First-principles data

Formula  Symmetry  Method  Result  expt.
KEuPSe4  P21/m  r2SCAN  lattice constant a 6.891 Å; lattice constant b 6.961 Å; lattice constant c 9.059 Å; cell angle β 107.33 degrees  a = 6.847, b = 6.952, c = 9.044 Å (crystal structure refinement, on the paper's own axes)
orthorhombic Ba8Sn4S15  Pca21, #29  B3LYP  volume 31 Å³/atom  -
cubic KNbO3  -  BEEF-vdW  lattice constant a 4.040 Å  a = 4.02 Å (perovskite, cubic perovskite cell)
rock-salt KF  -  vdW-DF2  bulk modulus 34 GPa  bulk modulus 30.22 GPa (rocksalt, 298 K, isothermal, from compiled elastic constants)